Simulation summary

CrMnB8 (C2/m) by MACE-MPA-0 (machine-learned potential) (remark: without LO-TO splitting) → highest-frequency Γ mode without LO–TO splitting 877 cm⁻¹
ordered Ge0.5Si0.5C (P-4m2, no. 115), -1.5% (001) biaxial strain by DFT-LDA → hole conductivity effective mass (directional harmonic mean) 0.428 mₑ, strain energy 6.649 meV per atom, ⟨σ∥⟩ (tension positive) -6.429 GPa
SnSi5C4Ge2 (P3m1, no. 156), under uniaxial strain of +1.2% in the [1-100] direction by DFT (PBE) → electronic density of states near the Fermi level (within about 0.4 eV) 0.161 states/eV per atom, σ_uniaxial (tensile > 0) 1.842 GPa
BiAlO3 (R3m, no. 160), -3% (0001) biaxial strain, out-of-plane dimension fixed by HSE06@PBE → calculated minimum direct band gap 3.911 eV
MgCd2Te3 (P3m1, no. 156), +2.4% axial strain along [11-20] at fixed cross-section by DFT (PBE) → calculated minimum direct band gap 0.995 eV
ScGe2SbSe5 (P3m1, no. 156) by SCAN (remark: doubtful: it includes the strain energy of another functional's geometry) → E_form -0.7 eV/atom
Ta4Mo2RuCo (R-3m, no. 166) by DFT (PBEsol) → magnetization M 0.1 μB per atom
AuSbSSe (Amm2, no. 38), under 2 GPa by DFT (PBEsol) → average volume per atom 21 Å^3/atom
AlBNAs (P-6m2) by DFT-LDA → lowest optical phonon frequency at Γ (imaginary shown as negative) -69.82 cm⁻¹
bulk Janus 3R-MoSSe by PBE+D3(BJ) → average volume per atom 18 Å^3/atom
CuCoTiO4 (Imma) by PET-OMAD-S (machine-learned potential) → arithmetic mean of the Voigt and Reuss shear moduli 55.59 GPa, E_VRH 151.8 GPa, Poisson's ratio νH in the Hill approximation 0.365, longitudinal sound velocity vl (polycrystalline) 6.801 km s⁻¹, polycrystalline shear wave velocity 3.134 km s⁻¹, Debye temperature (elastic) 490.9 K
MgTa2O6 (magnesium tantalate) (Cmmm, no. 65) by DFT (PBEsol) → effective mass of electrons 0.91 mₑ
YAl3N4 (Pm-3m, no. 221) by r2SCAN meta-GGA → arithmetic mean of the Voigt and Reuss shear moduli 171.9 GPa, E_VRH 408.6 GPa, elastic stiffness constant C11 387.0 GPa, elastic stiffness constant C12 134.8 GPa, elastic stiffness constant C44 211.5 GPa
SrGa2As2 (P21/c, no. 14) by WC → calculated E_gap 1.0 eV
ordered Cd0.5Zn0.5Se (R3m, no. 160) by HSE06@PBE → calculated minimum direct band gap 1.583 eV [measured: Cd0.5Zn0.5Se (alloy, F-43m): band gap 2.1 eV (experimental value quoted from Adachi's 2009 compilation)]
In3Al3As2Sb4 (Cm, no. 8), under uniaxial strain of +0.75% in the [001] direction by DFT (PBE) → strain energy 0.359 meV per atom, σ_uniaxial (tensile > 0) 0.497 GPa